Simulation summary

r²SCAN run on KTe (P6_3/mmc) finished: calculated smallest valence-to-conduction band gap at the same k-point = 0.978 eV
BEEF-vdW run on ZrCu6Ga6 (C2/m), neutral V_Ga center (site 1 of 3), 26-atom cell finished: average DOS within approximately ±0.4 eV of the Fermi level = 0.355 states/eV per atom
DFT-LDA run on In2SiS2Se (P-1), 2D sheet, 2 layers finished: EA = 3.2 eV
HISS run on Mg6ZnGa (C2/m) finished: average DOS within approximately ±0.4 eV of the Fermi level = 0.324 states/eV per atom
optB88-vdW run on HfCrCo (Amm2), neutral V_Hf center (next to 5 Co, 7 Cr and 4 Hf), 36-atom cell finished: average DOS within approximately ±0.4 eV of the Fermi level = 1.157 states/eV per atom
SevenNet-0 (machine-learned potential) run on RbScO2 (I-42d) finished: volume per atom = 20 Å3/atom [experiment: RbScO2 (P63/mmc): volume = 14.63 Å³/atom (diffraction)]
vdW-DF2 run on Ca2MgPt4Ge3 (C222) finished: average DOS within approximately ±0.4 eV of the Fermi level = 0.504 states/eV per atom
HSE run on LaYRhCu (F-43m), (110) face, 12.3 Å film finished: average DOS within approximately ±0.2 eV of the Fermi level = 0.624 states/eV per atom
HSE run on ScInS2 (R-3m), Cd_In center, 1 in 7 (remark: doubtful: the moment doesn't fit the electron count, so bands are partly filled on this k-mesh) finished: calculated E_LUMO − E_HOMO = 0.000 eV, net spin magnetization integrated over the cell = 0.750 μB, highest spin moment of any atom = 0.227 μB
PET-OMat-S (machine-learned potential) run on Ge3Si2 (Imm2), Sn_Si center (site 2 of 4), 1 in 20 finished: energy of substitution = 0.3 eV
HISS run on Zr3Ti2S10 (C2/m) (remark: doubtful) finished: average electron effective mass = 0.84 m0
r2SCAN+rVV10 run on LiOsF6 (R-3) finished: calculated largest eigenvalue gap in the neighborhood of the Fermi level = 2.325 eV, calculated E_LUMO − E_HOMO = 1.923 eV
OFR2 run on TaNbPt14 (P4/mmm), neutral Pt vacancy (site 1 of 5), 32-atom cell finished: average DOS within approximately ±0.4 eV of the Fermi level = 0.889 states/eV per atom
MACE-MPA-0 (machine-learned potential) run on SrHfB2C2 (P-3m1), N_C center, 1 in 8 finished: energy of substitution = 0.7 eV
GGA-PBEsol run on MgLaZn2In (I-4m2), Ge substituting for In, 1 in 5 finished: average DOS within approximately ±0.4 eV of the Fermi level = 0.509 states/eV per atom
r2SCAN+D3(BJ) run on Y2H2ClI3 (P3m1), Se_Cl center, 1 in 4 finished: lattice parameter a = 3.945 Å, length of lattice vector c = 14.73 Å, average distance from the impurity site to the 6 nearest atoms = 2.884 Å, volumetric strain based on volume per atom = -0.096 %